Computed values

DFT (PBEsol) gives KSn<sub>2</sub>Cl<sub>5</sub> (I4/mcm) (remark: doubtful: it includes the strain energy of another functional's geometry) an energy of formation of -1.32 eV per atom.
DFT (r2SCAN) predicts that a 2D sheet of W<sub>3</sub>SeS<sub>5</sub> (remark: doubtful: it includes the strain energy of another functional's geometry) has an energy of formation of -0.84 eV per atom.
DFT (r2SCAN) predicts that MoGeSi (Fdd2) has an energy of formation of -0.15 eV per atom.
DFT (r2SCAN) gives Hf<sub>6</sub>Al<sub>2</sub>CN (C2/m) an energy of formation of -0.91 eV per atom.
PW91 predicts that cubic zirconium mononitride (remark: doubtful: it includes the strain energy of another functional's geometry) has an energy of formation of -1.81 eV per atom. Experiment gives it a formation enthalpy of -87 kcal/mol (298 K).
MACE-MPA-0 (machine-learned potential) predicts that TiCoSi (P-62m) has an energy of formation of -0.80 eV per atom.
PET-OMAD-S (machine-learned potential) gives PtCuAl3 (P3m1) an energy of formation of -0.59 eV per atom.
SevenNet-l3i5+D3(BJ) (machine-learned potential) predicts that Zn<sub>2</sub>CdSn<sub>3</sub>O<sub>6</sub> (Cm) has an energy of formation of -1.22 eV per atom.
PBE+D3(BJ) gives a 2D sheet of TiSnSe<sub>4</sub> (C2/m) (1-layer) an energy of formation of -0.58 eV per atom.
DFT (PBE) gives ordered GaAs<sub>0.6</sub>Sb<sub>0.4</sub> (C2) an energy of formation of -0.26 eV per atom.
DFT (LDA) predicts that ordered GeS<sub>0.5</sub>Se<sub>0.5</sub> (Pmn2<sub>1</sub>) has an energy of formation of -0.30 eV per atom.
DFT (PBEsol) predicts that ordered BeZn<sub>2</sub>TeS<sub>0.5</sub>Se<sub>1.5</sub> (Cm) has an energy of formation of -0.55 eV per atom.
PBE+D3(BJ) gives wurtzite magnesium telluride an energy of formation of -0.79 eV per atom. Measurements on MgTe (P63mc) find a formation enthalpy of -208 kJ/mol (powder, tabulated experimental enthalpy).
DFT (LDA) gives a sheet of PdWO4 (Cmmm) (1 layer) (remark: doubtful: it includes the strain energy of another functional's geometry) an energy of formation of -1.63 eV per atom.
DFT (PBE) predicts that PdNiGeSi (P2<sub>1</sub>/m) (remark: doubtful: it includes the strain energy of another functional's geometry) has an energy of formation of -0.42 eV per atom.
SevenNet-l3i5 (machine-learned potential) predicts that Nb6AsP5 (Imm2) has an energy of formation of -0.94 eV per atom.
DFT (PBE) predicts that CaF2-type cobalt disilicide (remark: doubtful: it includes the strain energy of another functional's geometry) has an energy of formation of -0.46 eV per atom. When it is measured, the formation enthalpy is -99 kJ/mol, or -0.342 eV/atom (298 K).
DFT (PBEsol) gives Tl<sub>3</sub>SiF<sub>7</sub> (P4/mbm) an energy of formation of -2.45 eV per atom.
DFT (LDA) gives rubidium aluminate (RbAlO<sub>2</sub>) (Pna2<sub>1</sub>) (remark: doubtful: it includes the strain energy of another functional's geometry) an energy of formation of -2.85 eV per atom.
PBE+D4 predicts that AlCl3 (C2/m) (remark: doubtful: it includes the strain energy of another functional's geometry) has an energy of formation of -1.69 eV per atom. Experimentally, it has a formation enthalpy of -694 kJ/mol (298 K).
DFT (PBEsol) predicts that TiPtSi<sub>2</sub> (Pmn2<sub>1</sub>) has an energy of formation of -0.65 eV per atom.
SevenNet-0 (machine-learned potential) gives CoNiGe<sub>2</sub> (Pmn2<sub>1</sub>) an energy of formation of -0.29 eV per atom.
DFT (PBEsol) predicts that Ga2AlInAs3Sb (Pmm2) has an energy of formation of -0.24 eV per atom.
PET-OMAD-S (machine-learned potential) gives CsKAgBiI<sub>4</sub>Br<sub>2</sub> (I-4m2) an energy of formation of -1.03 eV per atom.
DFT (LDA) predicts that Ga<sub>3</sub>PAs<sub>2</sub> (Cm) has an energy of formation of -0.34 eV per atom.
DFT (PBE) gives a 2D sheet of ordered W<sub>0.5</sub>Mo<sub>0.5</sub>Te<sub>2</sub> (Pm) (1-layer) (remark: doubtful: it includes the strain energy of another functional's geometry) an energy of formation of -0.18 eV per atom.
DFT (r2SCAN) predicts that Co<sub>2</sub>NiSi<sub>6</sub> (I4/mmm) (remark: doubtful: it includes the strain energy of another functional's geometry) has an energy of formation of -0.42 eV per atom.
PBE+D3(BJ) predicts that triniobium octachloride (Nb<sub>3</sub>Cl<sub>8</sub>) (P-3m1) has an energy of formation of -1.40 eV per atom. In experiments on Nb3Cl8 (P-3m1), the formation enthalpy is -1610 kJ/mol, or -1.52 eV/atom (Nb3Cl8 type).
PET-OMat-S (machine-learned potential) gives ordered Mg<sub>0.5</sub>Zn<sub>0.5</sub>Ge<sub>0.5</sub>Si<sub>0.5</sub>N<sub>2</sub> (P1) an energy of formation of -0.73 eV per atom.
BLYP+D3(BJ) predicts that In4Ga2P3As3 (P3m1) has an energy of formation of -0.25 eV per atom.
DFT (PBEsol) predicts that Y<sub>4</sub>SO<sub>5</sub> (P2<sub>1</sub>2<sub>1</sub>2) has an energy of formation of -3.28 eV per atom.
DFT (LDA) predicts that a 2D sheet of Zr<sub>2</sub>TiSnN<sub>4</sub>Cl<sub>4</sub> (Fmm2) (1-layer) (remark: doubtful: it includes the strain energy of another functional's geometry) has an energy of formation of -1.68 eV per atom.